Calculated properties

| compound | space group | case | theory | remark | V/N [Å³/atom] | measured |
|---|---|---|---|---|---|---|
| 1T-NbSe₂ | - | -2.4% uniaxial strain along [1-100] | r2SCAN+D3(BJ) | - | 21.5 | unstrained NbSe2 (P-6m2): volume 21.56 Å³/atom (diffraction) |
| C₃H₉In | P4₂/n | at 4.5 GPa | r2SCAN+D3(BJ) | - | 7.8 | C3H9In (P42/n) at ambient pressure: volume 10.27 Å³/atom (100 K, diffraction) |
| Pb2FeH6 | Fm-3m | - | SCAN | - | 10.9 | - |
| CaAuBi | P63/mmc | at 2 GPa | r2SCAN+D3(BJ)-ATM | - | 25.7 | CaAuBi (F-43m) at ambient pressure: volume 26.80 Å³/atom (diffraction) |
| ordered PbCdS₀.₅Se₁.₅ | Cm | - | DFT (PBEsol) | - | 24.4 | - |
| Cs4IrS4 | C2/m | +3% uniaxial strain along [100] | r2SCAN+D3(BJ) | not the ground state | 34.6 | - |
| Ca₄F₄STe | Cmmm | +2.4% uniaxial strain along [010] | MACE-MPA-0 (machine-learned potential) | - | 18.7 | - |
| BeSe₄Zn₃ | P4̄3m | -1.5% uniaxial strain along [001] | r2SCAN meta-GGA | - | 21.2 | - |